Formula & Space group & Case & Theory & Remark & Result & observed \\
\hline
rutile nickel fluoride & - & (001) biaxial strain, ε = +2.4% & PBE+U & - & net spin moment 0.00 μB/atom & - \\
Cd$_2$ZnTe$_3$ & P-3m1 & cell parameters taken from Pb$_2$ZnTe$_3$ & GGA-PBE & - & average DOS within approximately ±0.2 eV of the Fermi level 0.523 states/eV per atom & - \\
Sn$_2$GeSiO$_8$ & Pm & (001) biaxial strain, ε = +0.5% & GGA-PBE & - & length of lattice vector a 4.577 Å; b 3.056 Å; c-axis lattice parameter 9.212 Å; ρ$_{calc}$ 6.007 g cm⁻³; average nearest-neighbor distance ⟨d$_{NN}$⟩ 1.919 Å; distance from silicon to the closest atom in its first coordination shell 1.770 Å & - \\
YP (yttrium phosphide) & Fm-3m & cell parameters taken from ErP & GGA-PBEsol & - & average nearest-neighbor distance ⟨d$_{NN}$⟩ 2.769 Å; avg. NN distance at the Y site (6 neighbors) 2.769 Å & - \\
In$_3$AlSb$_4$ & Cm & Cm configuration, 38% heteroatomic pairs & GGA-PBEsol & - & atomic volume 33.0 Å^3/atom & - \\
MgZnO2 & P3m1 & - & GGA-PBE & - & calculated energy band gap 1.70 eV & Mg0.5Zn0.5O (alloy): band gap = 4.5 eV (film, metastable solid solution) \\
sulvanite-type copper tantalum selenide & - & - & r²SCAN & - & atomic volume 22.7 Å^3/atom & - \\
ZrNbCl$_6$ & Fm-3m & - & GGA-PBE & - & incompressibility 56 GPa & - \\
ZnHfSb$_2$ & R3m & - & PET-OMAD-S (machine-learned potential) & without LO-TO splitting & top zone-centre optical mode 186 1/cm & - \\
MgSiO$_3$ (magnesium metasilicate) & C2/m & - & MACE-MPA-0 (machine-learned potential) & without LO-TO splitting & top zone-centre optical mode 951 1/cm & MgSiO3 (R-3): highest zone-centre phonon = 802 cm⁻¹ (powder, 293 K, Raman spectroscopy) \\
CdZnSeTe & P3m1 & uniaxial ε_[11-20] = +1.6%, ε$_⊥$ = 0 & SevenNet-0 (machine-learned potential) & - & E$_{strained}$ − E$_{unstrained}$ 1.366 meV per atom; applied uniaxial stress (σ > 0 for tension) 0.915 GPa & - \\
Ga6AlN7 & C2/m & +1% biaxial strain in the (100) plane & LDA & - & m$_e$* 0.23 m0 & - \\
monoclinic InGaAl2O6 & Cm & biaxially strained by +1% in the (001) plane & GGA-PBE & - & m$_e$* 0.27 m0 & - \\
GeSi$_3$O$_8$ & P-4 & uniaxial strain ∥ [100]: +3% & GLLB-SC & doubtful & harmonic mean of the directional hole effective masses 4.718 m0 & - \\
L12 Pt3Ag & Pm-3m & +1% biaxial strain in the (110) plane & WC & doubtful & average Fermi velocity 3.990 10⁵ m/s & - \\
GeInSb$_3$Te$_7$ & P3m1 & - & LDA & - & average DOS within approximately ±0.4 eV of the Fermi level 0.214 states/eV per atom & - \\